DFT results

Cd3ZnTe4 (P-43m), uniaxial strain ε = -3.6% along [110] by HSE03 -> theoretical smallest direct gap 1.567 eV
GeZrO4 (Pc), on the lattice of HfZrO4 by PBEsol (remark: doubtful) -> hole mass (harmonic mean over directions) 2.414 m_e
33R-silicon carbide (R3m) by r2SCAN -> volume 10.3 Å³/atom [expt.: SiC (P3m1): volume = 10.34 Å³/atom (diffraction)]
Si2CGe (Cm) by PBEsol -> density of states within about 0.4 eV of the Fermi level 0.180 states/eV per atom
trigonal selenium (P3221), uniaxial strain ε = -2% along [0001] by PBEsol+D3(BJ) -> hole mass (harmonic mean over directions) 0.223 m_e [expt.: unstrained Se (trigonal, P3121): hole mass = 1.4 m_e (density-of-states)]
BiInSe3, sheet, +3% biaxial strain in its plane by PBEsol+D3 (remark: doubtful) -> electron affinity 4.97 eV
Sr2Cu3O4Br2 (I4/mmm), -0.5% uniaxial strain along [001] by PBEsol -> mean transverse strain 0.050 %
MoSnTe4 (P3m1) by LDA -> density of states within about 0.2 eV of the Fermi level 0.770 states/eV per atom
Re2O4Cl5 (P1), +0.75% (001) biaxial strain by HSE06@PBE -> theoretical band gap 2.06 eV
orthorhombic PtSi (Pnma) by MACE-MPA-0 (machine-learned potential) -> volume 15.2 Å³/atom [expt.: volume = 14.79 Å³/atom (diffraction)]
WNbSi4 (C2/m), -2% (001) biaxial strain by PBEsol -> density of states within about 0.2 eV of the Fermi level 0.269 states/eV per atom, energy relative to the unstrained cell 15.93 meV/atom, mean in-plane stress, positive in tension -9.184 GPa
PaYO4 (I41/amd), +1.5% (001) biaxial strain by r2SCAN -> lowest optical phonon at the zone centre (negative if imaginary) 131.4 cm⁻¹, mean electronic relative permittivity 5.017, long-wavelength refractive index (mean over directions) 2.240, birefringence (extraordinary less ordinary index) 0.028
GaSc3N4 (I4/mmm) by PBE -> elastic constant C33 334.9 GPa, elastic constant C44 156.5 GPa, Poisson's ratio (Hill average) 0.218, longitudinal speed of sound in a polycrystal 8.789 km/s, transverse speed of sound in a polycrystal 5.275 km/s, elastic Debye temperature 777.9 K
TaGe2Sb (R3m) by MACE-MPA-0 (machine-learned potential) (remark: doubtful: it relaxed to a cell whose proportions differ from the given one's by over 8%) -> shear modulus (Hill average) 9.29 GPa, Young's modulus (Hill average) 26.44 GPa, elastic constant C11 80.61 GPa, elastic constant C12 45.63 GPa, elastic constant C13 52.07 GPa, elastic constant C33 58.38 GPa
Fe2AlO4 (Imma) by PBEsol (remark: not the ground state; doubtful: the run may have ended in a false, metastable or unconverged electronic or spin state) -> magnetic moment 1.28 μB/atom
VW3S7Se (P3m1), (0001)-plane biaxial strain: +2.4%, cell clamped out of plane by PBE+D3(BJ) -> mean distance to the nearest neighbour 2.420 Å, shortest distance from S to its first shell of neighbours 2.371 Å, longest distance from S to its first shell of neighbours 2.427 Å
NiLa2SiO6 (P4/mmm) by PBE -> volume 11.2 Å³/atom
Nb3Ta2N5 (P-6m2), -0.75% (0001) biaxial strain by r2SCAN -> lowest optical phonon at the zone centre (negative if imaginary) 93.19 cm⁻¹
MgZnF4 (P-421m), +1% biaxial strain in the (001) plane by SevenNet-0+D3(BJ) (machine-learned potential) -> volume 11.7 Å³/atom
calcite-type ScBO3 (R-3c), +1.2% shear strain between [0001] and [1-100] by PBEsol (remark: doubtful) -> hole mass (harmonic mean over directions) 1.634 m_e
CaCd2P2 (P-3m1), -1% biaxial strain in the (0001) plane by GLLB-SC -> theoretical band gap 1.96 eV [expt.: unstrained CaCd2P2 (P-3m1): band gap = 1.58 eV (powder, photoluminescence)]
ZnSiO3 (C2/m) by GLLB-SC (remark: doubtful) -> hole mass (harmonic mean over directions) 1.494 m_e
lead(II) chloride, sheet by r2SCAN -> theoretical band gap 3.45 eV
Cu6S3SeTe2 (P3m1) by PBE -> formation energy -0.10 eV/atom